How well do first-principles methods describe MoPt2-type VNi2?

Volume: calculated: vdW-DF-C09 10.99 Å³/atom; optB86b-vdW 11.2 Å³/atom; PET-MAD-S 1.6 (machine-learned potential) 11.09 Å³/atom; r2SCAN 11.1 Å³/atom; AM05 10.88 Å³/atom; WC 11.02 Å³/atom; PBE 11.46 Å³/atom; PET-OMAD-S (machine-learned potential) 10.98 Å³/atom; SevenNet-l3i5 (machine-learned potential) 11.41 Å³/atom; PBEsol 10.99 Å³/atom; LDA 10.65 Å³/atom; vdW-DF-cx 11.06 Å³/atom; HSE06 11 Å³/atom; vdW-DF3-opt2 11.14 Å³/atom | experiment: 11.57 Å³/atom (diffraction)